First-principles data

| formula | space group | case | method | remark | result | experiment |
|---|---|---|---|---|---|---|
| CaLa2SnN | P4/mmm | - | HSE06 hybrid DFT | - | density of states within about 0.4 eV of the Fermi level 0.365 states/eV per atom | - |
| NiFe | R3m | - | DFT-LDA | - | density of states within about 0.4 eV of the Fermi level 1.336 states/eV per atom; spin polarisation near the Fermi level -26.09 %; largest spin moment on one atom 2.404 μB | NiFe (alloy, Fm-3m): ordered moment = 2.6 μB (for Fe, neutron diffuse scattering) |
| ordered ScSe0.25S0.75 | P6_3/mmc | neutral missing Sc atom (VSc) (next to 3 S and 3 Se), 48-site supercell | r2SCAN+SOC | - | density of states within about 0.4 eV of the Fermi level 0.442 states/eV per atom | - |
| covellite CuS | P63/mmc | - | DFT (PBEsol) | - | density of states within about 0.4 eV of the Fermi level 0.330 states/eV per atom | - |
| Hf4Se7Te | P3m1 | - | rev-vdW-DF2 | - | density of states within about 0.4 eV of the Fermi level 0.179 states/eV per atom | - |
| SrMo8C9 | Cc | intermediate defect pair | DFT (PBEsol) | - | density of states within about 0.4 eV of the Fermi level 0.472 states/eV per atom | - |
| Cr7Co | Im-3m | widely separated impurity pair | mBEEF | doubtful | density of states within about 0.4 eV of the Fermi level 0.428 states/eV per atom; spin polarisation near the Fermi level 64.87 %; net spin moment of the cell 6.566 μB; largest spin moment on one atom 2.744 μB | - |
| TiNiAl5 | R3m | substitutional Ta impurity at the Ti site (TaTi), 1 out of 4 | AM05 | - | density of states within about 0.4 eV of the Fermi level 0.510 states/eV per atom | - |
| Cr3Si-type V3Ge | - | substitutional Re impurity at the Ge site (Re_Ge), 1 out of 8 | rev-vdW-DF2 | - | density of states within about 0.4 eV of the Fermi level 1.137 states/eV per atom | - |
| TiCoPdGa | I-4m2 | neutral Ti-on-Pd antisite, 32-atom cell | r2SCAN-L | - | density of states within about 0.4 eV of the Fermi level 0.596 states/eV per atom | - |
| NbMo3S3Se5 | Cm | substitutional Bi impurity at the S site (BiS) (next to 2 Mo and 1 Nb), 1 out of 6 | HSE06+D3(BJ) | doubtful: the average over energy may be far from the value at the Fermi level itself, and can even change the other way | density of states within about 0.4 eV of the Fermi level 0.160 states/eV per atom | - |
| Ge6Si3C | Cm | substitutional Sn impurity at the Ge site (SnGe) (site 3 of 6), 1 out of 18 | optB88-vdW | - | density of states within about 0.4 eV of the Fermi level 0.064 states/eV per atom | - |